Computed values

DFT (r2SCAN) run on B11 AgTi finished: lowest optical phonon frequency at Γ (imaginary shown as negative) = 92.40 cm-1
DFT (PBEsol) run on Sn4S5Se3 in Cm, no. 8, uniaxial [100] strain of +1.6% finished: m_e* = 0.36 m_0
vdW-DF-C09 run on anatase HfO2 finished: E − E(Pca21) = 74.11 meV per atom
DFT (PBE) run on GaScY2N4 in R-3m, no. 166 finished: mean atomic volume = 12.7 Å^3/atom
BLYP+D3 run on beta-GaSe in P63/mmc (remark: without LO-TO splitting) finished: ω_max(Γ) = 298 cm-1 [experiment: highest zone-centre phonon 306.4 cm⁻¹ (hexagonal layered (beta), single crystal, Raman scattering)]
DFT (r2SCAN) run on Hf5S2Se8 in P-3m1, no. 164, P-3m1 configuration, 10% heteroatomic pairs finished: calculated electronic band gap = 0.58 eV [experiment: HfS0.4Se1.6 (alloy, CdI2-type layered hexagonal, P-3m1): band gap 1.35 eV (300 K, optical absorption)]
vdW-DF2 run on WTaSeTe3 in P3m1 finished: calculated electronic band gap = 0.00 eV
optB88-vdW run on WSeTe in P-6m2, no. 187 finished: E_form = -0.25 eV/atom
DFT (PBE) run on α-NaOH in Cmcm, no. 63, relaxed from Cmcm finished: mean atomic volume = 11.3 Å^3/atom [experiment: NaOH (P21/m): volume 10.98 Å³/atom (diffraction)]
DFT (PBEsol) run on InCu3O2 in R-3m, at 2.5 GPa (remark: without LO-TO splitting) finished: ω_max(Γ) = 610 cm-1
DFT (r2SCAN) run on Pt in Fm-3m, no. 225 finished: compression modulus = 274 GPa [experiment: bulk modulus 282.7 GPa (fcc, 298 K, derived from single-crystal elastic constants)]
DFT (PBE) run on LiCd in Pm-3m finished: mean atomic volume = 18.7 Å^3/atom